DFT results

crystal	system	theory	result	experimental value
rock-salt CaS	under biaxial strain of -1.5% in the (001) plane	DFT-PBE	directional harmonic mean hole mass ⟨1/mh*⟩⁻¹ 0.494 m0; E(ε) − E(0) 4.780 meV atom⁻¹; mean biaxial stress (tension positive) -2.271 GPa	-
cubic BAs	-	DFT-PBEsol	directional harmonic mean hole mass ⟨1/mh*⟩⁻¹ 0.232 m0; shear modulus (VRH average) 129.0 GPa; VRH Young's modulus 296.3 GPa; C11 277.8 GPa; C12 71.67 GPa	shear modulus 128 GPa (cubic), Young's modulus 388 GPa (cubic, single crystal), C11 285 GPa (zinc blende, single crystal, surface acoustic waves and picosecond ultrasonics), C12 79.5 GPa (cubic, single crystal, 298 K)